Computed values

- KNaSe<sub>6</sub>Ta<sub>2</sub> (P4/mmm): DFT-PBEsol minimum optical phonon frequency ω<sub>min</sub> at the Γ point (imaginary modes negative) -36.90 1/cm
- Mg2GeSiO6 (R3): hybrid DFT (HSE06) calculated E<sub>g</sub>^dir 6.362 eV
- BrClLi<sub>6</sub>O<sub>2</sub> (P4/mmm), (001)-plane biaxial strain: -1%: DFT (r2SCAN) out-of-plane strain normal to (001) 0.717 %
- ScInN2 (R-3m): LAK calculated bandgap 2.4 eV
- Ni2CuSn (R3m): DFT-PBE average DOS within approximately ±0.2 eV of the Fermi level 0.494 states/eV per atom
- NaLaZr2O6 (I-42m): MACE-MPA-0+D3(BJ) (machine-learned potential) average volume per atom 14 Å³/atom
- cubic perovskite HfO<sub>3</sub>Pb, at a pressure of 3 GPa: GLLB-SC calculated E<sub>g</sub>^dir 4.658 eV; vs measured: HfO3Pb (perovskite, Pbam) at ambient pressure: band gap = 3.4 eV (optical measurement)
- I<sub>3</sub>Sb, two-dimensional structure, +1.6% in-plane biaxial strain: DFT-PBEsol (remark: without LO-TO splitting) top zone-centre optical mode 177 1/cm
- Co3Pt (Pm-3m), at 20 GPa: SevenNet-l3i5 (machine-learned potential) minimum optical phonon frequency ω<sub>min</sub> at the Γ point (imaginary modes negative) 48.45 1/cm
- RhCo4 (I4/mmm): MACE-MPA-0 (machine-learned potential) bulk elastic modulus 211 GPa
- AlGd<sub>2</sub>O<sub>6</sub>Ti (P4/mmm): SevenNet-l3i5 (machine-learned potential) bulk elastic modulus 198 GPa
- Ga2AlAs3 (Cm): HSE06@PBE calculated E<sub>g</sub>^dir 1.522 eV
- CdGaOs<sub>2</sub>Zn<sub>4</sub> (R-3m), at a pressure of 16 GPa: DFT-PBEsol calculated bandgap 0.0 eV
- STeW (P3m1): PBE+D3(BJ) average volume per atom 21 Å³/atom
- AgNi<sub>2</sub>Sn (F-43m): WC (remark: without LO-TO splitting) top zone-centre optical mode 204 1/cm
- Sc<sub>2</sub>Se<sub>2</sub>Te, two-dimensional structure, +2.4% in-plane biaxial strain: DFT-PBEsol CBM depth below vacuum 4.6 eV
- Al2NP (P3m1), -1.2% biaxial strain in the (0001) plane: DFT-PBE calculated bandgap 0.0 eV
- Ag<sub>2</sub>Sn<sub>2</sub>SrZr (R3m): rev-vdW-DF2 average DOS within approximately ±0.2 eV of the Fermi level 0.208 states/eV per atom
- Mo4S5Se3 (P3m1), +2.4% biaxial strain in the (0001) plane: GFN1-xTB (tight binding) (remark: doubtful: it relaxed to a cell whose proportions differ from the given one's by over 8%) average volume per atom 20 Å³/atom
- rock-salt CsF (Fm-3m): PBEsol+D3 (remark: without LO-TO splitting) top zone-centre optical mode 122 1/cm; vs measured: CsF (Fm-3m): highest zone-centre phonon = 127 cm⁻¹ (film, far-infrared transmission)
- GeSi3O8 (Cmmm), +2.4% biaxial strain in the (001) plane, other dimensions held: DFT-PBEsol harmonic average of the effective mass of holes over crystal directions 1.329 m₀, strain energy 14.66 meV per atom, average in-plane normal stress (+ tensile, − compressive) 11.58 GPa
- PdPt<sub>3</sub>Sn<sub>4</sub>Ti<sub>4</sub> (P-43m): DFT-PBEsol CBM effective mass 1.31 m₀
- GaInSe<sub>2</sub> (P-3m1): DFT (LDA) harmonic average of the effective mass of holes over crystal directions 0.120 m₀
- AsBiGa<sub>2</sub> (P3m1), uniaxial strain ε = -2% along [1-100]: DFT-PBE average volume per atom 28 Å³/atom